Benchmark for half-Heusler LuPdSb (F-43m)

### Lattice constant a
| source | value | notes |
|---|---|---|
| DFT (PBEsol) | 6.436 Å | calculated |
| lab | 6.452 Å | polycrystal, powder X-ray diffraction |